Calculated properties

manganese bromide MnBr2 [No. 164]
functional: BEEF-vdW
remark: in its own antiferromagnetic order
net moment: 0.00 μB/atom

Fe2Ge3 [P-4c2]
functional: vdW-DF2
net moment: 0.00 μB/atom

spinel Cr2MnS4 [No. 227]
functional: RPBE
net moment: 0.86 μB/atom
measured: saturation moment per atom = 0.1757 μB (single crystal, 1.8 K, SQUID magnetometry)

WAl4 [Cm]
functional: MS2
net moment: 0.00 μB/atom

C15 Zn2Zr [No. 227]
functional: r2SCAN
net moment: 0.37 μB/atom
measured: saturation moment per atom = 0.0567 μB

Gd-Pd compound GdPd3 [No. 221]
functional: BLYP
remark: in its own antiferromagnetic order
net moment: 0.00 μB/atom
measured: saturation moment per atom = 1.75 μB (cubic AuCu3 type, 1.8 K, isothermal magnetisation)

Cu3Ba2O4Cl2 [No. 139]
functional: PBE+D3
net moment: 0.06 μB/atom

C15 Al2Ce
functional: vdW-DF3-opt2
net moment: 0.30 μB/atom

D022 Pt3V
functional: BLYP
remark: in its own antiferromagnetic order
net moment: 0.00 μB/atom
measured: saturation moment per atom = 0.025 μB (4.2 K, high-field magnetization to 150 kOe)

Ti2Na2As2O [No. 139]
functional: RPBE
remark: in its own antiferromagnetic order
net moment: 0.00 μB/atom

α-CoI2 [P-3m1]
functional: rev-vdW-DF2
remark: in its own antiferromagnetic order
net moment: 0.00 μB/atom

bismuth manganese telluride Bi2MnTe4 [No. 166]
functional: HSE06
remark: in its own antiferromagnetic order
net moment: 0.00 μB/atom

Mn2Mo3O8 [P63mc]
functional: optB88-vdW
net moment: 0.00 μB/atom

huntite-type GdFe3B4O12
functional: HSEsol
remark: in its own antiferromagnetic order
net moment: 0.00 μB/atom

FeLaO3 perovskite [No. 62]
functional: vdW-DF-cx
net moment: 0.60 μB/atom
measured: saturation moment per atom = 0.0088 μB (orthorhombic perovskite, single crystal, in a saturating field, weak ferromagnetic moment of canted antiferromagnet)

gamma-TiAl [P4/mmm]
functional: vdW-DF2
net moment: 0.00 μB/atom